DFT-PBE run on Sc₅AlN₆ [C2/m], carbon substituting for nitrogen (next to 1 Al and 5 Sc), 16.7% C finished: lattice parameter along the a axis = 16.50 Å, unit-cell parameter b = 3.156 Å, lattice parameter c = 5.514 Å, average distance from the impurity site to the 6 nearest atoms = 2.264 Å, change in average atomic volume = 2.031 %
DFT-r2SCAN run on Li2ZrTeO6 [R3] finished: lattice parameter along the a axis = 5.163 Å, lattice parameter c = 13.89 Å; vs expt.: a = 5.173, c = 13.851 Å (diffraction)
DFT-PBE run on Li₂ZnSnS₄ [I4̄] finished: lattice parameter along the a axis = 5.686 Å, lattice parameter c = 10.85 Å
DFT-PBE run on WMoCuAl₅ [P4/mmm], tantalum substituting for molybdenum, 1 in 4 finished: lattice parameter along the a axis = 3.785 Å, lattice parameter c = 8.323 Å, average distance from the impurity site to the 12 nearest atoms = 2.819 Å, change in average atomic volume = 0.762 %
DFT-PBEsol run on ZrTiO₄ [Pmn2₁] finished: lattice parameter along the a axis = 3.892 Å, unit-cell parameter b = 6.233 Å, lattice parameter c = 9.265 Å, calculated density = 3.001 g/cm^3, mean nearest-neighbor separation = 1.885 Å, minimum atomic pair distance r_min = 1.796 Å; vs expt.: ZrTiO4 (orthorhombic, Pbcn): density = 5.15 g/cm³ (theoretical density from unit cell)
DFT-PBE run on TiGeO₄ [Cmmm] finished: lattice parameter along the a axis = 6.478 Å, unit-cell parameter b = 6.505 Å, lattice parameter c = 2.920 Å, calculated density = 4.980 g/cm^3, mean nearest-neighbor separation = 1.930 Å, minimum atomic pair distance r_min = 1.915 Å
DFT-PBE run on Si₄Ge₃C [P4̄3m] finished: lattice parameter along the a axis = 5.284 Å
DFT-PBE run on Ga₂AlAs₃ [Imm2], silicon substituting for arsenic (next to 2 Al and 2 Ga), 16.7% Si finished: lattice parameter along the a axis = 4.046 Å, unit-cell parameter b = 12.23 Å, lattice parameter c = 5.777 Å, average distance from the impurity site to the 4 nearest atoms = 2.450 Å, change in average atomic volume = -0.115 %
DFT-PBEsol run on Li₂MgTl [Fm3̄m], zinc substituting for thallium, 6.25% Zn finished: lattice parameter along the a axis = 6.649 Å, average distance from the impurity site to the 8 nearest atoms = 2.831 Å, change in average atomic volume = -0.828 %
DFT-r2SCAN run on In₃GaP₄ [R3m], cadmium substituting for indium (site 1 of 3), 1 in 12 finished: lattice parameter along the a axis = 4.083 Å, lattice parameter c = 40.38 Å, average distance from the impurity site to the 4 nearest atoms = 2.533 Å, change in average atomic volume = -0.247 %
DFT-PBEsol run on PdPtS2 [Pmm2] finished: lattice parameter along the a axis = 3.473 Å, unit-cell parameter b = 6.086 Å, lattice parameter c = 6.942 Å
DFT-PBEsol run on RuNi₂Cu₂ [C2/m] finished: lattice parameter along the a axis = 7.950 Å, unit-cell parameter b = 3.547 Å, lattice parameter c = 5.660 Å, calculated density = 10.01 g/cm^3, mean nearest-neighbor separation = 2.491 Å, interaxial angle β in the conventional cell = 134.1 °
DFT-r2SCAN run on TaMoC2 [P-6m2], Nb substituting for Ta, 25% Nb finished: lattice parameter along the a axis = 2.977 Å, lattice parameter c = 5.699 Å, average distance from the impurity site to the 6 nearest atoms = 2.275 Å, change in average atomic volume = 0.011 %
DFT-PBE run on Cu₄TiP₂As₂ [P4/mmm] finished: lattice parameter along the a axis = 3.579 Å, lattice parameter c = 11.69 Å
DFT-r2SCAN run on MgFeClI₂Br, 2D sheet finished: lattice parameter along the a axis = 3.887 Å, unit-cell parameter b = 6.786 Å, mean nearest-neighbor separation = 2.654 Å, geometric thickness (center to center of the outermost atoms) = 3.477 Å, avg. distance from Br to its 3 NNs = 2.676 Å, avg. distance from I to its 3 NNs = 2.847 Å
DFT-r2SCAN run on Hf₂TiCN₂ [P3m1] finished: lattice parameter along the a axis = 3.177 Å, lattice parameter c = 7.686 Å